cubic BaZrO₃ in #221 was studied in B3LYP, where its εs equals 58.9. Measurements on it find a static permittivity of 36 (cubic perovskite, ceramic, 300 K, dielectric spectroscopy).
HfNb₂C₃ in #164 was studied in DFT (r2SCAN), where its volume equals 11.6 A^3/atom.
Within r²SCAN+rVV10, ZnIn₂Se₄ in #82 is found to have a formation energy of -0.74 eV/atom.
Cs2Ag2HfS4 in C222 was studied in a thermal average over PBEsol's bands (fitted to HSE06's, with spin-orbit coupling), where its m*_cond (electrons, HSE06 bands) equals 0.475 mₑ and its hole transport effective mass m*σ from HSE06 bands equals 0.955 mₑ.
Within PBE0, scheelite-type ZrGeO₄ is found to have a theoretical smallest direct gap of 6.74 eV, a ρ_calc of 6.07 g/cm3 and an E_hull (compound itself excluded from the hull) of -16 meV per atom.
Ti₃Al₃C in #227 was studied in phonons alone in PBEsol, at 300 K, where its electron mean free path λ (300 K) equals 2.0 nm.
Sc5PS4 in Immm was studied in DFT-PBEsol, where its intrinsic resistivity at 300 K equals 22.0 uOhm cm.
Within DFT (r2SCAN), YTa₂Al₄ in #139 is found to have a volume of 18.3 A^3/atom.